Computed values

Task: estimate the SevenNet-l3i5+D3(BJ) (machine-learned potential) result for I5 Na2 Rb3 (Immm, No. 71) (remark: without LO-TO splitting).
Answer: highest zone-center phonon 167 cm⁻¹

Task: estimate the DFT-PBEsol result for Cd1 Pb2 S5 Sn2 (R3̄m, No. 166) ((0001) biaxial strain, ε = +1.5%) (remark: without LO-TO splitting).
Answer: highest zone-center phonon 234 cm⁻¹

Q: What does DFT-HSE06 give for Mg1 O6 Ta2 (P4₂/mnm, No. 136) (-0.8% uniaxial strain parallel to [110]) (remark: without LO-TO splitting)?
A: The highest zone-center phonon is 910 cm⁻¹.

Q: What does PET-OMat-S (machine-learned potential) give for Ca6ZrSe2S6 (Fm-3m) (remark: without LO-TO splitting)?
A: The highest zone-center phonon is 293 cm⁻¹.

Task: estimate the HSE03 result for Pd1 Ru1 Ti4 (P4/mmm, No. 123) (remark: without LO-TO splitting).
Answer: highest zone-center phonon 339 cm⁻¹

Q: What does DFT-PBEsol give for C1 Si1 (P3m1, No. 156) (remark: without LO-TO splitting)?
A: The highest zone-center phonon is 922 cm⁻¹.
When C1 Si1 (3C (zinc blende), F-43m) is measured, the highest zone-centre phonon is 797.5 cm⁻¹ (292 K, FTIR reflectance).

Q: What does PET-OMAD-S (machine-learned potential) give for C1 Ta4 (I4₁/amd, No. 141) (remark: without LO-TO splitting)?
A: The highest zone-center phonon is 653 cm⁻¹.

Q: What does DFT (LDA) give for Co2 In2 Sr1 (I4/mmm, No. 139) (remark: without LO-TO splitting)?
A: The highest zone-center phonon is 321 cm⁻¹.